First-principles data

r2SCAN+rVV10 run on β-HfNBr (space group R-3m, no. 166) finished: cell volume per atom = 18 Å³/atom [measured: HfNBr (Pmmn): volume = 21.12 Å³/atom (diffraction)]